Computed values

TiP (Fm-3m)
functional: MACE-MPA-0 (machine-learned potential)
polycrystalline shear modulus in the Voigt-Reuss-Hill approximation: 89.44 GPa
VRH-averaged elastic modulus E: 212.5 GPa
elastic stiffness constant C11: 308.2 GPa
elastic stiffness constant C12: 16.22 GPa
elastic stiffness constant C44: 63.72 GPa
Poisson's ratio ν_H in the Hill approximation: 0.188

HfGeO4 (Cmmm)
functional: DFT-r2SCAN
hole effective mass (harmonic mean over directions): 1.683 mₑ

cubic SnSrO3 (Pm-3m), at 2.5 GPa
functional: PET-MAD-S 1.6 (machine-learned potential)
average volume per atom: 13.2 A^3/atom
lab value: SnSrO3 (Pnma) at ambient pressure: volume = 13.07 Å³/atom (diffraction)

BiAgOTe (P4/nmm), [100], [001] shear strain component = +1.12%
functional: DFT-PBE
calculated band-gap energy: 0.17 eV

LiPd (P-6m2)
functional: revTPSS
enthalpy of formation: -0.33 eV per atom

BiTlK2Cl6 (Fm-3m)
functional: PET-OMAD-S (machine-learned potential)
frequency of the lowest Γ-point optical mode (negative values denote imaginary frequencies): -63.32 cm⁻¹

MoNbCN (P4/mmm)
functional: SevenNet-l3i5 (machine-learned potential)
elastic stiffness constant C44: 36.02 GPa
Poisson's ratio ν_H in the Hill approximation: 0.388
polycrystalline longitudinal elastic wave velocity v_l: 7.117 km/s
shear sound speed (polycrystalline): 3.045 km/s
Debye temperature from elastic constants: 463.8 K

VS2 (Pbcn)
functional: MACE-MPA-0 (machine-learned potential)
total-energy difference E − E_P42/mnm: -5.57 meV per atom

Nb7ZrN8 (Pmmm)
functional: vdW-DF-C09
mean density of states in a window of roughly ±0.4 eV centred on E_F: 0.465 states/eV per atom

TiLi8O6 (P6_3cm)
functional: DFT (LDA)
bulk elastic modulus: 85 GPa

Au3Co2 (R-3m)
functional: MACE-MPA-0 (machine-learned potential)
polycrystalline shear modulus in the Voigt-Reuss-Hill approximation: 39.95 GPa
VRH-averaged elastic modulus E: 110.1 GPa
elastic stiffness constant C11: 217.2 GPa
elastic stiffness constant C12: 139.5 GPa
elastic stiffness constant C13: 108.3 GPa
elastic stiffness constant C33: 217.3 GPa

PbAgLaSb (P4/nmm), (110) plane strained biaxially by +1.5%
functional: DFT-PBE
unit-cell edge length a: 4.675 Å
c: 10.28 Å
crystallographic density D_x: 8.516 g/cc
average nearest-neighbor distance: 3.131 Å
shortest Ag nearest-neighbour distance: 2.945 Å
longest Ag bond length in the first coordination shell: 3.533 Å

Au3Co3Fe2 (P4mm)
functional: DFT-r2SCAN
magnetic moment: 1.48 μ_B/atom

HgCd3S2Se2 (Pmm2), (100) plane strained biaxially by +0.75%
functional: PBE+D3(BJ)
hole effective mass (harmonic mean over directions): 0.125 mₑ
elastic strain energy: 0.722 meV per atom
average in-plane stress (tensile positive): 0.570 GPa

GeSi3O8 (P321)
functional: DFT-r2SCAN
average volume per atom: 16.1 A^3/atom

HfMn2 (P63/mmc)
functional: MACE-MPA-0 (machine-learned potential)
average volume per atom: 14.2 A^3/atom
lab value: volume = 14.79 Å³/atom (diffraction)